Crystal; Space group; Case; experiment; Theory; Remark; Result
AcOCl; #129; neutral V(Ac) center, 24 atoms per supercell, pure elements as reference; -; r²SCAN-L; -; E_f 13.48 eV
Ti4Co; #87; (100) face, t_film = 14.0 Å; -; BLYP; -; E_vac − E_F 3.32 eV
NbCuAl; #107; (110) face, t_film = 16.2 Å; -; r²SCAN+SOC; -; E_vac − E_F 4.20 eV
Ca2NCl; #194; (11-20) face, t_film = 7.2 Å; -; HISS; -; ionisation energy 3.87 eV
VRh2Ga; #139; (100) face, t_film = 5.9 Å; -; PBEsol; -; magnetic moment 0.24 μB per atom
Cu2ZnSiS2Te2; #42; As(Te) center, 1 in every 8 substituted; -; r2SCAN; -; "a-axis length 7.694 angstrom; cell length b 8.019 angstrom; c-axis length 11.22 angstrom; average of the 4 shortest interatomic distances from the doping site 2.349 angstrom; atomic volume change ΔΩ/Ω_0 -1.766 %"
In4GaAlSb6; C2; -; -; r²SCAN+rVV10+SOC; -; mean density of states in a window of roughly ±0.4 eV centred on E_F 0.376 states/eV per atom
chalcopyrite AgAlSe2; #122; Cr(Ag) center, 1 in every 10 substituted; undoped AgAlSe2 (I-42d): band gap = 2.55 eV; HSE06; doubtful; calculated largest energy gap near the Fermi level 1.020 eV
HgZn2S3; -; (11-20)-oriented film, ~8 Å thick, indexed on the ordered crystal's axes, outermost S replaced by Se; -; LDA; -; EA 4.26 eV
VOBr2; #71; two-dimensional (2D) nanosheet, 1L; -; rVV10; doubtful; E_vac − E_F 6.16 eV
Al4Si2SeS; #82; -; -; PBEsol; -; incompressibility 66 GPa
Y2Cr2CSi2; C2/m; -; -; SevenNet-0 (machine-learned potential); -; "G_Hill 44.14 GPa; Young's modulus E in the Hill approximation 117.8 GPa; Hill-averaged Poisson ratio 0.335; longitudinal wave speed c_L in a polycrystal 5.950 km/s; shear sound speed (polycrystalline) 2.964 km/s; Debye temperature from elastic wave velocities 388.7 K"
chalcopyrite CuBS2; -; Mn(B) center, 1 in every 8 substituted; -; PBEsol+DMFT; -; "largest persistent d-electron local moment in the paramagnet 4.378 Bohr magnetons; highest instantaneous on-site magnetic moment of the d electrons 4.459 Bohr magnetons"
Na4RuH6; #167; Re(Ru) center, 1 in every 4 substituted; -; HSE06; doubtful: it includes the strain energy of another functional's geometry; substitution energy 2.34 eV
Ta6W2SeSTe14; #6; -; -; MS-PBEl; doubtful: it includes the strain energy of another functional's geometry; formation enthalpy -0.28 eV atom⁻¹
TlIn4I5; #166; neutral In(I) center (site 1 of 3), 30 atoms per supercell, pure elements as reference; -; MS0; doubtful: it includes the strain energy of another functional's geometry; E_f 2.77 eV